Calculations on SbGaSe2Te [Cm, No. 8] (uniaxial [001] strain of +1.2%) with PBE+D3(BJ) yield a length of lattice vector a of 18.65 angstrom, a b lattice parameter of 3.934 angstrom, a unit-cell parameter c of 6.998 angstrom, a D_calc of 6.217 g/cc, a mean nearest-neighbour distance of 2.726 angstrom and a shortest Ga nearest-neighbour distance of 2.614 angstrom.
With MACE-MPA-0 (machine-learned potential), we obtain for AsGaAl2N4 [Pm] (remark: without LO-TO splitting) an ω_max(Γ) of 701 cm^-1.
Calculations on HfZrV4N6 [C2/m, No. 12] with LDA yield a density of electronic states g(E) within roughly 0.4 eV on either side of the Fermi level of 0.576 states/eV per atom.
Calculations on Fe7Co [Im-3m, No. 229] (biaxially strained by +1.2% in the (001) plane) with PBEsol yield a D_calc of 8.437 g/cc, a mean nearest-neighbour distance of 2.432 angstrom, a shortest Co nearest-neighbour distance of 2.432 angstrom, a maximum distance from Co to its first-shell neighbors of 2.432 angstrom and an out-of-plane strain ε_⊥ for the (001) orientation of -1.121 %.
With PBEsol, we obtain for GaScAl2O6 [R3] an electron band mass of 0.42 m₀.
Calculations on YSc2AlN4 [P1, No. 1] (ordered, space group P1, 58% unlike pairs) with PBE yield an electron band mass of 0.28 m₀.
With PBEsol, we obtain for HfNi4Sn [F-43m] (+2% biaxial strain in the (001) plane) a density of electronic states g(E) within roughly 0.2 eV on either side of the Fermi level of 0.902 states/eV per atom, a strain energy E_s of 7.698 meV/atom and an average in-plane stress (tensile positive) of 4.651 GPa.
Calculations on KAs4O6I [P6/mmm] with PBEsol yield a calculated direct band gap of 2.764 eV.
With TPSS, we obtain for GaAlO3 [R3m, No. 160] an electron band mass of 0.31 m₀.
Calculations on hexagonal gallium nitride with PBEsol yield a lowest optical phonon frequency at Γ (imaginary shown as negative) of 136.4 cm^-1.
With PBEsol, we obtain for ordered Ge0.875Si0.125 [P3m1, No. 156] a lowest optical phonon frequency at Γ (imaginary shown as negative) of 48.44 cm^-1.
Calculations on ordered Ga0.25Al0.75N [P-43m, No. 215] with PBE yield a Hill-averaged shear modulus G_H of 115.5 GPa, an E_Hill of 287.7 GPa, a c11 of 275.3 GPa, a c12 of 144.5 GPa and a c44 of 169.1 GPa.
Calculations on Sr2TiMnO6 [Fm-3m, No. 225] with SevenNet-l3i5 (machine-learned potential) (remark: not the ground state) yield a volume of 11.8 A^3/atom.
Calculations on HfV2Sb3 [Cmcm, No. 63] with PBE yield a volume of 20.1 A^3/atom.
With PBEsol, we obtain for InGa2AlO6 [Cm, No. 8] (biaxially strained by -1.5% in the (010) plane) a length of lattice vector a of 12.07 angstrom, a b lattice parameter of 3.123 angstrom, a unit-cell parameter c of 5.945 angstrom, a D_calc of 5.759 g/cc, a mean nearest-neighbour distance of 1.872 angstrom and a shortest O nearest-neighbour distance of 1.819 angstrom.
With PBE+D3(BJ), we obtain for K2ZnH2Br2 [P4/mmm, No. 123] an electron band mass of 0.48 m₀.
With LDA, we obtain for β-cristobalite silica [Fd-3m, No. 227] (uniaxial [111] strain of +2.4%, laterally clamped) (remark: without LO-TO splitting) an ω_max(Γ) of 1148 cm^-1. Experiment gives unstrained SiO2 (P42/mnm) a highest zone-centre phonon of 966.2 cm⁻¹ (Raman).
With PET-MAD-S 1.6 (machine-learned potential), we obtain for GeScSbTe4 [I-4m2, No. 119] a heat of formation of -0.46 eV atom⁻¹.
Calculations on beta-silicon nitride (uniaxial [1-100] strain of -3%) with GFN1-xTB (tight binding) yield a lowest optical phonon frequency at Γ (imaginary shown as negative) of 137.8 cm^-1.
Calculations on NaZnHBr2 [Pmmm, No. 47] with PBEsol yield a length of lattice vector a of 3.512 angstrom, a b lattice parameter of 3.737 angstrom, a unit-cell parameter c of 7.394 angstrom, a D_calc of 4.263 g/cc, a mean nearest-neighbour distance of 2.401 angstrom and a shortest Na nearest-neighbour distance of 3.111 angstrom.
With HSE06, we obtain for ordered InSe0.75S0.25 [P3m1, No. 156] a calculated direct band gap of 1.226 eV.
With WC, we obtain for K2Ag2SeTe [P4mm, No. 99] an electron band mass of 0.12 m₀.
Calculations on LiAg3Rh2O6 [C2/m, No. 12] with MACE-MPA-0 (machine-learned potential) yield a lowest optical phonon frequency at Γ (imaginary shown as negative) of 80.83 cm^-1.
With rev-vdW-DF2, we obtain for SnGeO2 [Cmc21] a calculated direct band gap of 2.149 eV.
With PET-OMat-S (machine-learned potential), we obtain for OsSb2 [Pnnm] (-2% uniaxial strain along [100]) a volume of 22.0 A^3/atom. Experimentally, unstrained OsSb2 (Pnnm) has a volume of 20.95 Å³/atom (diffraction).
With PET-OMat-S (machine-learned potential), we obtain for HfGe4SiN8 [C2/m, No. 12] (uniaxial [001] strain of -2.25%, laterally clamped) a strain energy E_s of 7.533 meV/atom and an applied uniaxial stress (σ > 0 for tension) of -10.56 GPa.
Calculations on ordered TiCl1.5I1.5 [Pm, No. 6] (uniaxial [010] strain of +2.25%, laterally clamped) with PBE+D3(BJ) (remark: doubtful: the gap is so narrow that the bands may be crossed or inverted) yield a calculated energy gap of 0.06 eV.
With PBE, we obtain for LiLaMo2O8 [I-4, No. 82] (P = 8 GPa) a volume of 12.4 A^3/atom.
With PBEsol, we obtain for thortveitite-type indium disilicate (biaxially strained by +1% in the (001) plane) (remark: doubtful) a hole conductivity effective mass (directional harmonic mean) of 1.978 m₀.
Calculations on ordered As2Se0.5S0.5 [P-3m1, No. 164] with LDA yield a density of electronic states g(E) within roughly 0.4 eV on either side of the Fermi level of 0.351 states/eV per atom.
Calculations on In2GaAlO6 [P-6m2, No. 187] with PBE yield a calculated direct band gap of 1.917 eV.
With PBEsol, we obtain for Zn3SSe2 [P3m1, No. 156] (uniaxial [1-100] strain of -0.5%) (remark: without LO-TO splitting) an ω_max(Γ) of 309 cm^-1.